{"formula": "ScInN2", "sg": "No. 156", "case": "-3% biaxial strain in the (0001) plane, other dimensions held", "xc": "GGA-PBEsol", "remark": "without LO-TO splitting", "ω_max(Γ) [cm^-1]": 611}
{"formula": "B-tantalum(V) oxide", "case": "+2.25% biaxial strain in the (010) plane", "measured": "unstrained Ta2O5 (Amm2): band gap 4.0 eV (powder, diffuse reflectance)", "xc": "HSE06@PBE", "calculated Eg^dir [eV]": 5.003}
{"formula": "Y3AlO6", "sg": "No. 8", "case": "+2.25% shear strain between [100] and [010]", "xc": "GGA-PBE", "average nearest-neighbor distance [angstrom]": 2.062, "minimum first-shell distance around Al [angstrom]": 1.742, "maximum distance from Al to its first-shell neighbors [angstrom]": 1.911}
{"formula": "La2YAlO6", "sg": "No. 148", "xc": "SevenNet-l3i5 (machine-learned potential)", "heat of formation [eV/atom]": -3.32}
{"formula": "ZnMn2Se4", "sg": "Fd-3m", "case": "+1.5% uniaxial strain along [001], other dimensions held", "xc": "GGA-PBE", "electronic density of states near the Fermi level (within about 0.4 eV) [states/eV per atom]": 0.499, "degree of spin polarisation around EF [%]": 36.22, "highest spin moment of any atom [μ_B]": 3.673}
{"formula": "lanthanum scandate", "sg": "No. 140", "case": "at 10 GPa", "measured": "LaScO3 (Pnma) at ambient pressure: volume 13.31 Å³/atom (diffraction)", "xc": "SevenNet-0+D3(BJ) (machine-learned potential)", "volume per atom [Å^3/atom]": 12.4}
{"formula": "rutile-type zirconium oxide", "measured": "ZrO2 (baddeleyite, P21/c): density 5.89 g/cm³", "xc": "GGA-PBE", "mass density [g/cm3]": 5.218, "average nearest-neighbor distance [angstrom]": 2.115, "lattice parameter along the a axis [angstrom]": 4.902, "cell parameter along the c axis [angstrom]": 3.264, "⟨dNN⟩ (Zr site, 6-fold coordination) [angstrom]": 2.117}
{"formula": "La3Si2N3O4", "sg": "No. 71", "case": "+2.25% biaxial strain in the (001) plane", "xc": "GGA-PBE", "remark": "doubtful", "hole effective mass mh* harmonically averaged over directions [m_0]": 2.086}